First-principles data

crystal; space group; lab value; method; remark; ΔE_f [eV per atom]
In₂SSe; P6̄m2; -; PBEsol+D3; doubtful: it includes the strain energy of another functional's geometry; -0.54
marcasite-type ruthenium diantimonide; Pnnm; formation enthalpy = -50.4 kJ/mol (give or take 0.016, by direct synthesis calorimetry); rev-vdW-DF2; doubtful: it includes the strain energy of another functional's geometry; -0.12
CoNiSn₂; Pnnm; -; r²SCAN+rVV10; doubtful: it includes the strain energy of another functional's geometry; -0.09
IrNi3Si8; R-3m; -; LAK; doubtful: it includes the strain energy of another functional's geometry; -0.26
N₂O₂WZr; Cm; -; DFT-r2SCAN; doubtful: it includes the strain energy of another functional's geometry; -1.89
niobium monophosphide (NbP); P6₃/mmc; -; DFT-PBE; doubtful: it includes the strain energy of another functional's geometry; -0.81
Sr2TiPbO6; P4/mmm; -; DFT-r2SCAN; doubtful: it includes the strain energy of another functional's geometry; -2.62
Ge₄SSe₂Te; Pm; -; PW91; doubtful: it includes the strain energy of another functional's geometry; -0.18